Simulation summary

Y$_{2}$PdCdAl$_{4}$ [Amm2, #38] by PBEsol => B$_{0}$ 91 GPa
ordered BaSe$_{0.25}$S$_{0.5}$Te$_{0.25}$ [Pmmm, #47], +0.5% [001] uniaxial strain by r²SCAN (remark: without LO-TO splitting) => highest-frequency Γ mode without LO–TO splitting 195 1/cm
ordered Cd$_{0.4}$Hg$_{0.4}$Zn$_{0.2}$Se [Cm, #8], (001) biaxial strain, ε$_{∥}$ = +1.5%, ε$_{⊥}$ = 0 by r²SCAN => ⟨d$_{NN}$⟩ 2.604 Å, minimum first-shell coordination distance d$_{min}$ of Cd 2.670 Å, largest Cd–ligand distance in the first coordination shell 2.694 Å
Cs$_{2}$CaMgAs$_{2}$ [P$\bar{4}$m2, #115] by HSE06 => elastic tensor component C$_{33}$ 25.37 GPa, elastic tensor component C$_{44}$ 9.80 GPa, Poisson's ratio ν$_{H}$ in the Hill approximation 0.232, polycrystalline longitudinal sound velocity 3.165 km/s, polycrystalline transverse sound velocity 1.869 km/s, Debye temperature from elastic constants 190.0 K
Rb4LiH5 [R-3m] by HSE06 => calculated minimum vertical band gap 3.890 eV, harmonic mean of the directional hole effective masses 1.443 m_0
Cs2Rb2OAt2 [I4/mmm] by PBEsol => average electron effective mass 0.28 m_0
CsSrAs [P4/nmm, #129] by r²SCAN => calculated band gap 1.5 eV
TaV$_{2}$Si$_{6}$ [C222, #21] by r2SCAN+SOC => volume 13 Å³ per atom
YZn$_{3}$Ru$_{2}$ [Cmmm, #65], constrained to the YZn$_{3}$Co$_{2}$ lattice by WC => calculated band gap 0.0 eV
MoPd$_{4}$ [R$\bar{3}$m, #166], (0001) in-plane biaxial strain of +1.5% by MEAM (force field) => minimum optical phonon frequency ω$_{min}$ at the Γ point (imaginary modes negative) 62.17 1/cm
Cs2AlGaF8 [I4/mmm] by r2SCAN+D4 (remark: doubtful: the cell and its end members may not have kept one structure) => excess enthalpy over a mechanical mixture of P4/mmm CsAlF$_{4}$ and P4/mmm CsGaF$_{4}$ 0.752 meV per atom
Mn4Pd3Fe [P4/mmm] by PBEsol+DMFT => max. long-lived d moment (PM state) 3.965 Bohr magnetons, max. d-shell μ$_{inst}$ 4.044 Bohr magnetons
Y$_{2}$Se$_{2}$Te [P$\bar{3}$m1, #164], constrained to the Y$_{2}$S$_{2}$Te lattice by MACE-MPA-0 (machine-learned potential) => minimum optical phonon frequency ω$_{min}$ at the Γ point (imaginary modes negative) 78.55 1/cm
Ta$_{3}$N$_{5}$ [Cmcm, #63] by MS2 => calculated minimum vertical band gap 1.584 eV
NiAs-type AlP [P63/mmc] by PBEsol (remark: without LO-TO splitting) => highest-frequency Γ mode without LO–TO splitting 436 1/cm
rhombohedral BiFeO$_{3}$, -0.5% [0001] uniaxial strain by MACE-MPA-0 (machine-learned potential) => volume 13 Å³ per atom [measured: unstrained BiFeO3 (R3c): volume = 12.47 Å³/atom (295 K, diffraction)]
V6Mo [R-3], -3% biaxial strain in the (0001) plane by r²SCAN => unit-cell edge length a 10.86 Å, c 2.760 Å, D$_{calc}$ 7.102 g/cm³, ⟨d$_{NN}$⟩ 2.488 Å, minimum first-shell coordination distance d$_{min}$ of V 2.477 Å, largest V–ligand distance in the first coordination shell 3.023 Å
Ca$_{2}$PtO$_{4}$ [Cmmm, #65] by PBEsol => volume 14 Å³ per atom
NiAlAs [F$\bar{4}$3m, #216] by SCAN => density of states within about 0.2 eV of the Fermi energy 0.219 states/eV per atom, average Fermi velocity 6.103 10⁵ m/s
Zr$_{2}$PdN [R3m, #160] by HSE06 => density of states within about 0.2 eV of the Fermi energy 0.483 states/eV per atom, average Fermi velocity 3.667 10⁵ m/s
Ti$_{3}$Zn$_{2}$Ga [P4/mmm, #123], (001) in-plane biaxial strain of +1.5% by r²SCAN => strain perpendicular to the (001) plane -2.149 %
ZnIn2 [I4/mcm], on the lattice of AgIn2 by WC => density of states within about 0.2 eV of the Fermi energy 0.378 states/eV per atom
La$_{2}$SeF$_{2}$Cl$_{2}$ [R$\bar{3}$m, #166], -1.2% [1$\bar{1}$00] uniaxial strain by r2SCAN+D3(BJ) => volume 23 Å³ per atom
CaTiF$_{6}$ [Fm$\bar{3}$m, #225], -1% [110] uniaxial strain by r²SCAN => static ε$_{r}$ 6
NiSnTe2 [R-3m] by PBEsol => minimum optical phonon frequency ω$_{min}$ at the Γ point (imaginary modes negative) 74.24 1/cm, phonon-limited in-plane resistivity ρ$_{ab}$ at room temperature 17.23 μΩ·cm, c-axis ρ$_{e}$-ph at room temperature 14.22 μΩ·cm, electron-phonon coupling strength λ 0.654, electron MFP at room temperature 5.737 nm
CuAgB$_{2}$S$_{2}$Se$_{2}$ [C2, #5] by PBEsol => volume 16 Å³ per atom
La2YGe [P4/mmm] by r2SCAN+SOC => formation energy per atom -0.4 eV/atom
YLuCo$_{2}$C$_{2}$ [Fmmm, #69] by r²SCAN => magnetic moment per atom 0.4 Bohr magnetons per atom
AlSc4Zr [P4/mmm] by MACE-MPA-0 (machine-learned potential) => B$_{0}$ 58 GPa
BaIn$_{2}$ [Imma, #74] by revTPSS (remark: doubtful: it includes the strain energy of another functional's geometry) => formation energy per atom -0.5 eV/atom
FrScS2 [P63/mmc], on the lattice of FrScSe2 by r²SCAN => minimum optical phonon frequency ω$_{min}$ at the Γ point (imaginary modes negative) 28.04 1/cm, mean electronic dielectric constant ε$_{∞}$ 5.222, long-wavelength index of refraction (isotropic average) 2.285, refractive index difference n$_{e}$ − n$_{o}$ -0.178
Li$_{2}$RaGeSe$_{4}$ [I$\bar{4}$2m, #121], (001) biaxial strain, ε$_{∥}$ = +1.6%, ε$_{⊥}$ = 0 by HSE06 => calculated minimum vertical band gap 2.445 eV, E$_{strained}$ − E$_{unstrained}$ 3.633 meV per atom, average in-plane stress (tensile positive) 1.295 GPa